First-principles data

Within MS-B86bl, Pb₆SiO₈ (F4̄3m, #216) is found to have a calculated electronic band gap of 2.39 eV. the W-Mo-Ru compound WMo₂Ru₅ (Fmm2, #42) was studied in hybrid DFT (HSE06), where its calculated electronic band gap equals 0.00 eV. Sr2Si3Al (P-6m2) (on the lattice of Sr2Ga3Al) was studied in DFT (PBEsol), where its electrical resistivity at 300 K equals 48.5 μΩ cm. BaCrF6 (R-3m) (at 12 GPa) was studied in CHGNet 0.3.0 (machine-learned potential), where its average volume per atom equals 12.5 Å³/atom. In the lab, BaCrF6 (R-3m) at ambient pressure shows a volume of 13.83 Å³/atom (diffraction). Within DFT (r2SCAN), CuAu-ordered Ga₀.₅Al₀.₅N (+1.12% shear deformation between [100] and [001]) (remark: without LO-TO splitting) is found to have a top zone-centre optical mode of 709 cm^-1. the indium gold antimonide InAu₂Sb (Pm, #6) (+1.5% [010] uniaxial strain) was studied in DFT (r2SCAN), where its lowest zone-center optical phonon frequency (negative if imaginary) equals 26.59 cm^-1. Within HISS, the In-Y-Sc-Al compound InYScAl (F4̄3m, #216) is found to have a stiffness matrix element C44 of 65.80 GPa and a VRH Poisson's ratio of 0.305. the yttrium copper boride YCu₃B₂ (P6/mmm, #191) was studied in hybrid DFT (HSE06) (remark: doubtful: it includes the strain energy of another functional's geometry), where its formation enthalpy equals 0.11 eV atom⁻¹.